First-principles data

compound  symmetry  case  method  remark  average volume per atom [Å³ per atom]  lab value
Ti2Sn2S7Se  P3m1  -1.6% uniaxial strain along [1-100]  PET-OMat-S+D3(BJ) (machine-learned potential)  -  21.0  -
Cs2AuInCl6  P4/mmm  -  DFT (PBEsol)  -  28.5  -
Sr2HfSnO6  Fm-3m  at 4.5 GPa  DFT (PBE)  -  13.7  -
oldhamite (CaS)  -  -  DFT (PBE)  -  23.4  volume = 23.03 Å³/atom (diffraction)
Na3LiS4  P3m1  +1% biaxial strain in the (0001) plane  PET-OMat-S (machine-learned potential)  -  21.6  -
Cs3Sb2I9  P-3m1  +2.4% biaxial strain in the (0001) plane  SevenNet-l3i5 (machine-learned potential)  -  52.2  unstrained Cs3Sb2I9 (P-3m1): volume = 46.04 Å³/atom (diffraction)
orthorhombic tridymite (SiO2)  C2221  -  non-SCC DFTB (tight binding)  -  13.9  volume = 15.08 Å³/atom (diffraction)
PtNi3Ge4  P4/mmm  at 10 GPa  DFT (PBEsol)  -  12.6  -
PtPdSi2  Pmn21  +2.4% uniaxial strain along [100]  PET-MAD-S 1.6 (machine-learned potential)  -  15.0  -
NbCr2Ta3C6  P3  -  SevenNet-0 (machine-learned potential)  -  11.3  -
Mn2STe  Pm  -  PET-OMat-S (machine-learned potential)  doubtful: it relaxed to a cell whose proportions differ from the given one's by over 8%  26.3  -
Na3ScF6  P21/c  -1% biaxial strain in the (001) plane  PET-OMat-S (machine-learned potential)  -  13.5  unstrained Na3ScF6 (P21/c): volume = 13.20 Å³/atom (diffraction)